DFT results

At the PBEsol level, trigonal InAl5As3P3 (space group P3m1) shows a v_t (polycrystal) of 3.354 km/s and a Debye temperature (elastic) of 394.4 K.
At the MACE-MPA-0 (machine-learned potential) level, CuAl5 (space group P-3m1) shows an average volume per atom of 16 Å³ per atom.
At the PBEsol level, Cd5SSeTe3 (space group Cm) (+1.5% biaxial strain in the (001) plane) shows an energy relative to the unstrained structure of 1.759 meV/atom and an average in-plane normal stress (+ tensile, − compressive) of 0.668 GPa.
According to r2SCAN+D3(BJ), TaS2 (space group R-3m) (-3% uniaxial strain along [11-20], other dimensions held) has a mean nearest-neighbour distance of 2.451 Å, a shortest S–neighbor distance in the first coordination shell of 2.451 Å and a first-shell S bond distance (max.) of 2.462 Å.
At the PBEsol level, orthorhombic Co-Cu compound CoCu (space group Cmmm) (at 2 GPa) shows a density of 9.386 g/cm^3, a mean nearest-neighbour distance of 2.394 Å and a d_min(Cu–any atom) of 2.394 Å.
According to GFN1-xTB (tight binding), hexagonal Ag-Cu compound AgCu7 (space group P-6m2) (at 6 GPa) has an average volume per atom of 15 Å³ per atom.
According to HSE03, monoclinic Rh-Ag-Au compound Rh8AgAu (space group P2/m) has a density of states within about 0.2 eV of the Fermi energy of 0.915 states/eV per atom.
At the HSE06 level, tetragonal GdAuOSe (space group P4/nmm) shows a ΔH_f of -1.9 eV atom⁻¹.
According to MS-PBEl, hexagonal Nb2CrB6 (niobium chromium boride) (space group P6/mmm) has a computed VBM–CBM gap of 0.0 eV.
At the LDA level, tetragonal Ni-Pd-Fe compound NiPd2Fe (space group P4/mmm) shows a magnetic moment of 1.1 μ_B/atom.
At the LDA level, cubic MnCu3Te4 (manganese copper telluride) (space group P-43m) shows a magnetic moment of 0.3 μ_B/atom.
At the PBEsol level, Cs5AuAsP (space group R-3m) (R-3m order with 0% unlike pairs) shows an energy relative to the R3m ordering of 0.916 meV/atom.
At the AM05 level, TaRuCoNi (space group Pmmm) shows a magnetic moment of 0.2 μ_B/atom.
According to LDA, hexagonal Ti-Zn-Sn compound TiZnSn (space group P63/mmc) has a magnetic moment of 0.1 μ_B/atom.
At the r²SCAN level, orthorhombic Ta-Al compound Ta5Al (space group Cmmm) shows a lattice constant a of 4.523 Å, a cell length b of 13.63 Å, a lattice parameter c of 3.443 Å, a density of 14.58 g/cm^3, a mean nearest-neighbour distance of 2.817 Å and a shortest Ta–neighbor distance in the first coordination shell of 2.791 Å.
At the PBEsol level, hexagonal WGe2 (tungsten germanide) (space group P6222) shows an average volume per atom of 15 Å³ per atom.
At the PBEsol level, tetragonal Ru-Co-Ni compound Ru5CoNi2 (space group I4/mmm) shows a spin polarisation near the Fermi level of -4.36 %, a max. atomic spin moment m_s of 1.135 Bohr magnetons, a magnetocrystalline anisotropy per atom (positive favours an easy axis over an easy plane) of 0.001 meV/atom, a magneto-crystalline anisotropy energy (MAE) per volume (positive values favour an easy axis) of 0.007 MJ/m³ and an element-resolved orbital moment for the most magnetic element of 0.072 Bohr magnetons.
According to EAM (force field), orthorhombic Fe-Pt compound Fe3Pt (space group Immm) (remark: without LO-TO splitting) has a highest Γ-point phonon frequency of 329 cm^-1.
According to AM05, monoclinic Ag2SnSbSe4 (space group P2/m) (fixed Ag2SnSbTe4 cell) has a computed VBM–CBM gap of 0.0 eV.
According to PET-OMAD-S (machine-learned potential), tetragonal SnS3 (tin sulfide) (space group P4/nmm) has a ΔH_f of 0.0 eV atom⁻¹.
At the MS0 level, Ge2H6O2S (space group Cmcm) (-0.75% uniaxial strain along [010]) shows an average electron effective mass of 0.80 m_e.
According to OFR2, Ta3Hg (space group Pm-3n) has an average volume per atom of 18 Å³ per atom.
According to PBEsol, orthorhombic YSe2 (yttrium selenide) (space group Immm) has an average volume per atom of 25 Å³ per atom.
According to PBEsol, tetragonal CsAgO (cesium silver oxide) (space group I4/mmm) (fixed CsAuO cell) has a second-order elastic constant C33 of 46.75 GPa, a second-order elastic constant C44 of 5.31 GPa, a Poisson's ratio from the Hill-averaged bulk and shear moduli of 0.337, a polycrystalline longitudinal sound velocity of 2.608 km/s, a v_t (polycrystal) of 1.294 km/s and a Debye temperature (elastic) of 145.8 K.
At the PBEsol level, cubic ordered Mg0.25Zn0.75Se (space group P-43m) shows an average volume per atom of 23 Å³ per atom.
At the r²SCAN level, rhombohedral Pb4CdS3Se2 (space group R3m) shows an average volume per atom of 26 Å³ per atom.
At the r²SCAN level, orthorhombic Ir-Cu-Al compound IrCu3Al4 (space group Cmmm) shows a density of 7.809 g/cm^3, a mean nearest-neighbour distance of 2.560 Å, a lattice constant a of 6.032 Å, a cell length b of 11.77 Å, a lattice parameter c of 2.939 Å and an average Ir-site bond length (8 nearest neighbors) of 2.588 Å.
As measured, unstrained Al4CO4 (Cmc21) has a volume of 12.46 Å³/atom (diffraction). At the PBEsol level, orthorhombic Al4CO4 (space group Cmc21) (biaxially strained by +2% in the (001) plane) shows an average volume per atom of 13 Å³ per atom.
According to PBE0-1/3, monoclinic C22H14N2O2S (space group C2/c) (biaxially strained by +0.8% in the (100) plane) has a computed VBM–CBM gap of 3.8 eV.
According to v2-sregTM, YFe3Ni2 (space group P6/mmm) has a density of states within about 0.2 eV of the Fermi energy of 0.811 states/eV per atom, a spin polarisation near the Fermi level of -45.50 % and a max. atomic spin moment m_s of 2.393 Bohr magnetons.
According to r2SCAN+D3(BJ), C2HgN2O2 (space group Cmce) (at 1.5 GPa) has an average volume per atom of 14 Å³ per atom.
At the r²SCAN level, Fe2CoPt2Ni3 (space group Pmmm) (at 4 GPa) shows a first-shell Co bond distance (max.) of 2.589 Å and a change in cell volume of -1.756 %.